Calculated properties

Y2C3N6 in C2/m (-1.2% biaxial strain in the (001) plane) was studied in PET-OMat-S (machine-learned potential), where its volume equals 13 Å³/atom.
Within SevenNet-0 (machine-learned potential), Ti10FeCo in I4/mmm is found to have a ΔEf of -0.2 eV per atom.
Within r2SCAN+D3(BJ), MgO6Sn3Zn2 in No. 35 is found to have a volume of 17 Å³/atom.
HfMoSeTe3 in P-6m2 was studied in MS-PBEl (remark: doubtful: it includes the strain energy of another functional's geometry), where its ΔEf equals -0.6 eV per atom.
Within revTPSS, CrMoO6 in P4/mmm (on the lattice of WMoO6) is found to have an electronic density of states near the Fermi level (within about 0.2 eV) of 0.471 states/eV per atom, a spin polarisation of the electronic states near the Fermi level of -62.97 % and a highest spin moment of any atom of 0.775 μ_B.
CoRu in No. 166 (at 9 GPa) was studied in SCAN, where its electronic density of states near the Fermi level (within about 0.2 eV) equals 1.216 states/eV per atom and its mean magnitude of the group velocity on the Fermi surface equals 4.343 10⁵ m/s.
Within DFT (LDA), Fe2PtTi3 in No. 123 is found to have a ΔEf of -0.6 eV per atom.
Within DFT-HSE06, Cs2CuAuI6 in I4/mmm is found to have a lattice parameter a of 8.389 angstrom, a cell length c of 12.30 angstrom, a volumetric mass density of 4.940 g cm⁻³ and an average nearest-neighbour interatomic distance of 2.909 angstrom.
C2N2Te3 in No. 62 (at 2 GPa) was studied in DD-RSH-CAM, where its calculated lowest direct bandgap equals 2.604 eV.
Pt3Rh in No. 221 (+2.4% biaxial strain in the (001) plane) was studied in HISS, where its electronic density of states near the Fermi level (within about 0.2 eV) equals 1.132 states/eV per atom, its mean magnitude of the group velocity on the Fermi surface equals 4.251 10⁵ m/s, its energy difference ΔE with respect to the unstrained lattice equals 2.982 meV/atom and its average of the two in-plane principal stresses (tension taken as positive) equals 1.817 GPa.
CoGe2 in Cmce was studied in DFT-PBEsol, where its volume equals 14 Å³/atom.
Within SCAN, MoSe6W2 in No. 187 (+1.5% biaxial strain in the (0001) plane) is found to have an average electron effective mass of 0.68 m0.
Within LAK, CrMoPt2Ti4 in No. 123 (on the lattice of Ti4CrMoCo2) (remark: doubtful: the cells may be in different spin or electronic states, so their differences needn't come from the stated change) is found to have an electronic density of states near the Fermi level (within about 0.2 eV) of 0.590 states/eV per atom.
C3Ta2Ti2W2 in No. 12 was studied in DFT-r2SCAN, where its volumetric mass density equals 12.21 g cm⁻³, its average nearest-neighbour interatomic distance equals 2.121 angstrom, its lattice parameter a equals 10.97 angstrom, its cell length b equals 3.069 angstrom, its cell length c equals 7.171 angstrom and its lattice angle β of the conventional cell equals 104.1 degrees.
Within SevenNet-l3i5 (machine-learned potential), In2Pt3 in No. 194 (+5.4% shear strain between [0001] and [11-20]) is found to have an energy difference ΔE with respect to the unstrained lattice of 4.632 meV/atom and a shear stress τ of 1.397 GPa.
Within DFT-r2SCAN, MoPd3Si2 in No. 123 is found to have a bulk modulus of 203 GPa.
Experiment gives TiO2 (phase not stated) a refractive index of 2.9 (at 488 nm, 298 K). Experiment gives TiO2 (rutile, P42/mnm) an electronic permittivity of 7.37 (weighted mean over directions) and a size of the birefringence of 0.287 (visible). Within DFT-PBEsol, TiO2 (titania) in No. 92 is found to have a lowest zone-center optical phonon frequency (negative if imaginary) of 20.92 cm⁻¹, an average ε∞ of 3.226, a directionally averaged long-wavelength refractive index of 1.796 and a ne − no of 0.000.
Within PET-OMat-S (machine-learned potential), AsLuPt5 in No. 123 is found to have an elastic stiffness constant C44 of 61.04 GPa, a ν_VRH of 0.342, a polycrystalline longitudinal sound velocity of 3.921 km/s, an isotropic aggregate VS of 1.922 km/s and a Debye temperature (elastic) of 249.9 K.
Pd2SbSc in No. 225 was studied in DFT-HSE06, where its electronic density of states near the Fermi level (within about 0.4 eV) equals 0.213 states/eV per atom.
Within HISS, AuCo4 in No. 87 (spins alternating (001) planes) is found to have a calculated band gap of 0.0 eV.
CoTa in No. 129 was studied in DFT-PBEsol, where its ΔEf equals -0.1 eV per atom.
InO8Zn6 in No. 225 was studied in DFT-HSE06 (remark: doubtful: the average over energy may be far from the value at the Fermi level itself, and can even change the other way), where its electronic density of states near the Fermi level (within about 0.4 eV) equals 0.255 states/eV per atom.
NiSi4Ti2Zr in No. 6 was studied in DFT (LDA), where its electronic density of states near the Fermi level (within about 0.2 eV) equals 0.570 states/eV per atom.
CrCuGa2Ir2Ti2 in No. 115 (+0.5% uniaxial strain along [100]) was studied in DFT-PBEsol, where its cell length c equals 6.011 angstrom, its volumetric mass density equals 11.18 g cm⁻³, its average nearest-neighbour interatomic distance equals 2.593 angstrom, its shortest bond length from Cu to its first coordination sphere equals 2.597 angstrom, its largest Cu–ligand distance in the first coordination shell equals 2.628 angstrom and its average strain perpendicular to the loading direction equals -0.162 %.
Within RPA@r2SCAN, Hf6SnSi in Pm-3 is found to have a ΔEf of -0.2 eV per atom.
Within SCAN, HgPb2Se3 in No. 71 is found to have an electronic density of states near the Fermi level (within about 0.2 eV) of 0.120 states/eV per atom.
In experiments on unstrained Ca2Ta2O7 (Fd-3m), the volume is 12.67 Å³/atom (diffraction). Within DFT-HSE06, Ca2Ta2O7 in Fd-3m (+1% uniaxial strain along [110]) is found to have a volume of 13 Å³/atom.
GeSb2Se2Te2 in No. 166 was studied in MACE-MPA-0 (machine-learned potential), where its ΔEf equals 0.0 eV per atom.
1T-vanadium(IV) sulfide (-1.5% biaxial strain in the (10-10) plane) was studied in DFT-r2SCAN, where its electronic density of states near the Fermi level (within about 0.2 eV) equals 0.708 states/eV per atom and its mean magnitude of the group velocity on the Fermi surface equals 3.230 10⁵ m/s.
Al3Ir2Mn in No. 123 (-1.2% biaxial strain in the (110) plane) was studied in DFT-PBEsol, where its electronic density of states near the Fermi level (within about 0.2 eV) equals 0.440 states/eV per atom, its spin polarisation of the electronic states near the Fermi level equals -72.14 %, its highest spin moment of any atom equals 1.525 μ_B, its energy difference ΔE with respect to the unstrained lattice equals 4.996 meV/atom and its average of the two in-plane principal stresses (tension taken as positive) equals -5.061 GPa.
Within DFT-HSE06, Sr2AuAsO6 in C2/m (+1.5% biaxial strain in the (010) plane, other dimensions held) is found to have an average electron effective mass of 2.69 m0.
Within DFT-r2SCAN, ordered CuAl0.5In0.5O2 in No. 166 (on the lattice of Cu2InGaO4) is found to have an elastic stiffness constant C33 of 408.2 GPa, an elastic stiffness constant C44 of 30.63 GPa, a ν_VRH of 0.336, a polycrystalline longitudinal sound velocity of 5.952 km/s, an isotropic aggregate VS of 2.957 km/s and a Debye temperature (elastic) of 428.4 K.